First-principles data

* Ti3V2O9 (space group C2/c): Boltzmann equation in r²SCAN+U (remark: without scattering by spins) κL,max/κL,min at room temperature from the r²SCAN+U phonon BTE 1.09, lowest directional κL at room temperature (r2SCAN+U, phonon BTE) 6.36 W/(m K), r2SCAN+U direction-averaged lattice thermal conductivity κL at room temperature 6.57 W/(m K)
* magnesium vanadium oxide MgV₄O₁₀ (space group No. 2): Boltzmann equation in r²SCAN+U (remark: without scattering by spins) κL,max/κL,min at room temperature from the r²SCAN+U phonon BTE 1.52, lowest directional κL at room temperature (r2SCAN+U, phonon BTE) 6.98 W/(m K), r2SCAN+U direction-averaged lattice thermal conductivity κL at room temperature 9.00 W/(m K)
* bismuth nickel oxide BiNiO₄ (space group No. 109): Boltzmann equation in r²SCAN+U (remark: without scattering by spins) κL,max/κL,min at room temperature from the r²SCAN+U phonon BTE 1.56, lowest directional κL at room temperature (r2SCAN+U, phonon BTE) 6.53 W/(m K), r2SCAN+U direction-averaged lattice thermal conductivity κL at room temperature 7.70 W/(m K)
* Cu3MgV4O14 (space group P1): Boltzmann equation in r²SCAN+U (remark: without scattering by spins) κL,max/κL,min at room temperature from the r²SCAN+U phonon BTE 1.83, r2SCAN+U phonon thermal conductivity at room temperature in the direction of poorest heat conduction 1.02 W/(m K), average lattice thermal conductivity at room temperature from the Boltzmann transport equation with r2SCAN+U 1.55 W/(m K)
* orthorhombic SrCuO₂: Boltzmann equation in r²SCAN+U (remark: without scattering by spins) κL,max/κL,min at room temperature from the r²SCAN+U phonon BTE 2.15, lowest directional κL at room temperature (r2SCAN+U, phonon BTE) 5.24 W/(m K), r2SCAN+U direction-averaged lattice thermal conductivity κL at room temperature 7.62 W/(m K)
* Fe2GeO5 (space group P-1): Boltzmann equation in r²SCAN+U (remark: without scattering by spins) κL,max/κL,min at room temperature from the r²SCAN+U phonon BTE 1.38, lowest directional κL at room temperature (r2SCAN+U, phonon BTE) 7.22 W/(m K), average lattice thermal conductivity at room temperature from the Boltzmann transport equation with r2SCAN+U 8.30 W/(m K), orientationally averaged lattice contribution to the thermal conductivity for a crystallite size of 50 nm at room temperature (DFT+U, r2SCAN functional) 3.8 W/(m K)
* magnesium nickel oxide MgNiO₂ (space group No. 123): Boltzmann equation in r²SCAN+U (remark: without scattering by spins) κL,max/κL,min at room temperature from the r²SCAN+U phonon BTE 1.04, r2SCAN+U phonon thermal conductivity at room temperature in the direction of poorest heat conduction 43.1 W/(m K), average lattice thermal conductivity at room temperature from the Boltzmann transport equation with r2SCAN+U 44.35 W/(m K)
* CaMo2O4 (space group Fd-3m): Boltzmann equation in r²SCAN+U (remark: without scattering by spins) κL,max/κL,min at room temperature from the r²SCAN+U phonon BTE 1.00, lowest directional κL at room temperature (r2SCAN+U, phonon BTE) 13.79 W/(m K), average lattice thermal conductivity at room temperature from the Boltzmann transport equation with r2SCAN+U 13.79 W/(m K)
* lanthanum manganese gallium oxide LaMnGaO₅ (space group No. 55): Boltzmann equation in r²SCAN+U (remark: without scattering by spins) κL,max/κL,min at room temperature from the r²SCAN+U phonon BTE 1.13, lowest directional κL at room temperature (r2SCAN+U, phonon BTE) 11.95 W/(m K), r2SCAN+U direction-averaged lattice thermal conductivity κL at room temperature 12.87 W/(m K)
* gadolinium vanadium oxide GdVO₄ (space group No. 141): Boltzmann equation in r²SCAN+U (remark: without scattering by spins) κL,max/κL,min at room temperature from the r²SCAN+U phonon BTE 1.23, lowest directional κL at room temperature (r2SCAN+U, phonon BTE) 7.47 W/(m K), average lattice thermal conductivity at room temperature from the Boltzmann transport equation with r2SCAN+U 8.04 W/(m K), orientationally averaged lattice contribution to the thermal conductivity for a crystallite size of 20 nm at room temperature (DFT+U, r2SCAN functional) 3.4 W/(m K); vs experiment: thermal conductivity 10.5 W/(m K) (along c, 295 K, quasi-one-dimensional flash method)
* copper nickel oxide Cu₂NiO₂ (space group No. 15): Boltzmann equation in r²SCAN+U (remark: without scattering by spins) κL,max/κL,min at room temperature from the r²SCAN+U phonon BTE 2.74, lowest directional κL at room temperature (r2SCAN+U, phonon BTE) 3.17 W/(m K), average lattice thermal conductivity at room temperature from the Boltzmann transport equation with r2SCAN+U 5.46 W/(m K), orientationally averaged lattice contribution to the thermal conductivity for a crystallite size of 50 nm at room temperature (DFT+U, r2SCAN functional) 3.7 W/(m K)
* barium tungsten oxide BaW₂O₆ (space group No. 12): Boltzmann equation in r²SCAN+U (remark: without scattering by spins) κL,max/κL,min at room temperature from the r²SCAN+U phonon BTE 2.01, lowest directional κL at room temperature (r2SCAN+U, phonon BTE) 2.17 W/(m K), average lattice thermal conductivity at room temperature from the Boltzmann transport equation with r2SCAN+U 3.54 W/(m K), orientationally averaged lattice contribution to the thermal conductivity for a crystallite size of 50 nm at room temperature (DFT+U, r2SCAN functional) 2.6 W/(m K)
* schafarzikite-type NiSb₂O₄: Boltzmann equation in r²SCAN+U (remark: without scattering by spins) κL,max/κL,min at room temperature from the r²SCAN+U phonon BTE 1.43, r2SCAN+U phonon thermal conductivity at room temperature in the direction of poorest heat conduction 2.87 W/(m K), average lattice thermal conductivity at room temperature from the Boltzmann transport equation with r2SCAN+U 3.29 W/(m K)
* pseudobrookite CoTi₂O₅: Boltzmann equation in r²SCAN+U (remark: without scattering by spins) κL,max/κL,min at room temperature from the r²SCAN+U phonon BTE 1.12, lowest directional κL at room temperature (r2SCAN+U, phonon BTE) 8.32 W/(m K), r2SCAN+U direction-averaged lattice thermal conductivity κL at room temperature 8.70 W/(m K); vs experiment: thermal conductivity 3.045 W/(m K) (polycrystal, 295 K, transient plane source)
* titanium vanadium oxide Ti₂VO₄ (space group No. 43): Boltzmann equation in r²SCAN+U (remark: without scattering by spins) κL,max/κL,min at room temperature from the r²SCAN+U phonon BTE 1.53, lowest directional κL at room temperature (r2SCAN+U, phonon BTE) 8.41 W/(m K), r2SCAN+U direction-averaged lattice thermal conductivity κL at room temperature 10.31 W/(m K)
* Cu₃(PO₄)₂ (space group No. 2): Boltzmann equation in r²SCAN+U (remark: without scattering by spins) κL,max/κL,min at room temperature from the r²SCAN+U phonon BTE 2.37, lowest directional κL at room temperature (r2SCAN+U, phonon BTE) 2.94 W/(m K), average lattice thermal conductivity at room temperature from the Boltzmann transport equation with r2SCAN+U 5.16 W/(m K), orientationally averaged lattice contribution to the thermal conductivity for a crystallite size of 50 nm at room temperature (DFT+U, r2SCAN functional) 3.2 W/(m K)
* orthorhombic FeGaO₃: Boltzmann equation in r²SCAN+U (remark: without scattering by spins) κL,max/κL,min at room temperature from the r²SCAN+U phonon BTE 1.32, lowest directional κL at room temperature (r2SCAN+U, phonon BTE) 4.70 W/(m K), r2SCAN+U direction-averaged lattice thermal conductivity κL at room temperature 5.24 W/(m K)
* MgCoSiO₄ (space group No. 62): Boltzmann equation in r²SCAN+U (remark: without scattering by spins) κL,max/κL,min at room temperature from the r²SCAN+U phonon BTE 1.79, lowest directional κL at room temperature (r2SCAN+U, phonon BTE) 4.58 W/(m K), r2SCAN+U direction-averaged lattice thermal conductivity κL at room temperature 6.88 W/(m K)
* magnesium iron vanadium oxide Mg₁₄FeVO₁₆ (space group No. 47): Boltzmann equation in r²SCAN+U (remark: without scattering by spins) κL,max/κL,min at room temperature from the r²SCAN+U phonon BTE 1.21, r2SCAN+U phonon thermal conductivity at room temperature in the direction of poorest heat conduction 20.4 W/(m K), average lattice thermal conductivity at room temperature from the Boltzmann transport equation with r2SCAN+U 22.18 W/(m K)
* double perovskite Ba₂MnMoO₆: Boltzmann equation in r²SCAN+U (remark: without scattering by spins) κL,max/κL,min at room temperature from the r²SCAN+U phonon BTE 1.00, lowest directional κL at room temperature (r2SCAN+U, phonon BTE) 3.60 W/(m K), r2SCAN+U direction-averaged lattice thermal conductivity κL at room temperature 3.60 W/(m K)
* magnesium vanadium oxide MgV₅O₁₂ (space group No. 1): Boltzmann equation in r²SCAN+U (remark: without scattering by spins) κL,max/κL,min at room temperature from the r²SCAN+U phonon BTE 1.55, lowest directional κL at room temperature (r2SCAN+U, phonon BTE) 1.87 W/(m K), average lattice thermal conductivity at room temperature from the Boltzmann transport equation with r2SCAN+U 2.28 W/(m K), orientationally averaged lattice contribution to the thermal conductivity for a crystallite size of 50 nm at room temperature (DFT+U, r2SCAN functional) 1.8 W/(m K)
* Ni3(AsO4)2 (space group Cmce): Boltzmann equation in r²SCAN+U (remark: without scattering by spins) κL,max/κL,min at room temperature from the r²SCAN+U phonon BTE 1.28, lowest directional κL at room temperature (r2SCAN+U, phonon BTE) 12.98 W/(m K), average lattice thermal conductivity at room temperature from the Boltzmann transport equation with r2SCAN+U 14.82 W/(m K), orientationally averaged lattice contribution to the thermal conductivity for a crystallite size of 50 nm at room temperature (DFT+U, r2SCAN functional) 6.2 W/(m K)
* bismuth chromium oxide BiCrO₃ (space group No. 62): Boltzmann equation in r²SCAN+U (remark: without scattering by spins) κL,max/κL,min at room temperature from the r²SCAN+U phonon BTE 1.14, lowest directional κL at room temperature (r2SCAN+U, phonon BTE) 1.65 W/(m K), r2SCAN+U direction-averaged lattice thermal conductivity κL at room temperature 1.75 W/(m K)
* inverse trirutile Cr₂WO₆ (space group No. 136): Boltzmann equation in r²SCAN+U (remark: without scattering by spins) κL,max/κL,min at room temperature from the r²SCAN+U phonon BTE 1.09, lowest directional κL at room temperature (r2SCAN+U, phonon BTE) 25.87 W/(m K), r2SCAN+U direction-averaged lattice thermal conductivity κL at room temperature 26.63 W/(m K)